DFT results

PBEsol predicts that In2GaAlSe6 (space group R3) (+2% uniaxial strain along [0001]) has a calculated electronic band gap of 0.00 eV.

r²SCAN predicts that Cs3AuS (space group #194) has a calculated electronic band gap of 2.03 eV.

GW (G0W0 from PBE) gives calcite-type ZnCO3 (+3% biaxial strain in the (10-10) plane) a calculated minimum vertical band gap of 6.561 eV.

PBEsol gives ferroelectric LiTaO3 (+0.5% uniaxial strain along [11-20]) a m_e* of 0.93 m₀.

PBE gives a sheet of AlBAs2 an IP of 5.10 eV.

LDA gives AuBr (space group #138) (-1% uniaxial strain along [100]) an elastic strain energy of -0.151 meV atom⁻¹ and a longitudinal stress in uniaxial tension (+) or compression (−) of 0.134 GPa.

PBE gives TaVN2 (space group #25) (remark: without LO-TO splitting) a maximum zone-center phonon frequency (no LO-TO splitting) of 628 cm-1.

PBE predicts that HgSO4 (space group #31) has an enthalpy of formation of -1.01 eV per atom. Measurements on it find a formation enthalpy of -707.5 kJ/mol, or -1.222 eV/atom (298 K).

HSEsol predicts that a freestanding sheet of SnGeSSe (+4% biaxial strain in its plane) (remark: doubtful: the k-points may have missed a band edge, or a crossing of bands) has an IP of 5.56 eV.

PET-OMAD-S+D3(BJ) (machine-learned potential) gives PbSnSb2 (space group R3m) (remark: without LO-TO splitting) a maximum zone-center phonon frequency (no LO-TO splitting) of 193 cm-1.

PBE+D3(BJ) gives AgCu4Al5 (space group #12) (+3.6% uniaxial strain along [010]) a cell volume per atom of 14.6 A^3/atom.

MEAM (force field) gives TiN (+1% uniaxial strain along [111]) a cell volume per atom of 9.6 A^3/atom. Measurements on unstrained TiN (Fm-3m) find a volume of 9.51 Å³/atom (diffraction).